{"compound": "Ag₂F₃O", "space_group": "P-1", "method": "HSE06 hybrid DFT", "computed band gap Eg [eV]": 1.80}
{"compound": "Ba₆Br₂P₂S", "space_group": "C2/m", "method": "r2SCAN+rVV10", "bromine 4p occupation number per atom": 5.8, "band center ε_4p − EF of occupied Br states [eV]": -5.93}
{"compound": "Al₂Au₄Zn", "space_group": "Pbam", "method": "r2SCAN meta-GGA", "absorptive part of the interband relative permittivity at 0.5 eV": 75, "absorptive part of the interband relative permittivity at 0.75 eV": 45, "absorptive part of the interband relative permittivity at 1 eV": 29, "absorptive part of the interband relative permittivity at 1.25 eV": 26, "absorptive part of the interband relative permittivity at 1.5 eV": 22, "absorptive part of the interband relative permittivity at 2 eV": 19}
{"compound": "As₄Ca₃Cu₃O₁₆", "space_group": "C2", "method": "r2SCAN meta-GGA", "cell volume per atom [A^3/atom]": 13.5, "measured": "As4Ca3Cu3O16 (P21/c): volume = 12.87 Å³/atom (diffraction)"}
{"compound": "quadruple perovskite Al₄Mn₃O₁₂Y", "method": "r2SCAN+U", "bulk/shear modulus ratio": 1.54, "compressional wave velocity [km/s]": 9.27, "transverse sound velocity [km/s]": 5.47, "Debye velocity [km/s]": 6.06, "characteristic Debye temperature Θ [K]": 860, "glass limit of κ_lat [W m⁻¹ K⁻¹]": 2.6}
{"compound": "Al₃LaPt", "space_group": "Pnma", "method": "r2SCAN meta-GGA", "Drude plasma frequency [eV]": 3.30, "rms band velocity at the Fermi level [×10⁵ m/s]": 4.86, "λ × ρ0 [×10⁻¹⁶ Ω m²]": 23.4, "lowest Drude plasma frequency [eV]": 2.25, "maximum Drude plasma frequency [eV]": 4.72, "electrical resistivity times electron mean free path (ρ·λ) for transport along the best axis [×10⁻¹⁶ Ω m²]": 11.4}
{"compound": "GdLiOS", "space_group": "P4/nmm", "method": "r2SCAN meta-GGA", "first-neighbor distance r(Gd–O) [Å]": 2.26, "first-neighbor distance r(Li–S) [Å]": 2.42}
{"compound": "C₄N₄PtZn", "space_group": "P4₂/mcm", "method": "r2SCAN meta-GGA", "cell volume per atom [A^3/atom]": 19.3}